crystal  symmetry  method  bulk modulus [GPa]  expt.
Sc3Ge4  Cmcm  r2SCAN meta-GGA  91  -
LiNi2H3P4O14  Cc  r²SCAN+U  65  -
1T-titanium(IV) telluride  -  r²SCAN+D4  28  bulk modulus = 28.6 GPa (1T, CdI2-type trigonal, powder, high-pressure synchrotron XRD)
Bi12GeO20  I23  r2SCAN meta-GGA  62  bulk modulus = 63.3 GPa
Li5Cu2Fe5O12  Imm2  r²SCAN+U+rVV10  147  -
La4As3S  Cmmm  r2SCAN meta-GGA  73  -
Ag2ZnIn2S5  C2221  r2SCAN meta-GGA  63  -
MnNi2  Cmmm  r2SCAN meta-GGA  176  -
SnAsN3  P21  r2SCAN meta-GGA  66  -
Sb8Te3  R-3m  r²SCAN+D4  33  -
PdAg2S  Cmcm  DFT (PBEsol)  102  -
CeSiO4 (cerium(IV) orthosilicate)  I41/amd  r2SCAN meta-GGA  168  bulk modulus = 171 GPa (zircon, powder, 300 K, high-pressure synchrotron XRD)
Rb2BaO2  P21/c  r2SCAN meta-GGA  25  -
Ta3AlC2  P63/mmc  r2SCAN meta-GGA  238  -
MgGa2GeN4  Pmn21  r2SCAN meta-GGA  180  -
V2O3F  Cmcm  r²SCAN+U  143  -